Benchmark for CH10BN3 (I41/amd)

Volume: calculated: r2SCAN+rVV10 8.41 Å³/atom | lab: 9.17 Å³/atom (296 K, diffraction)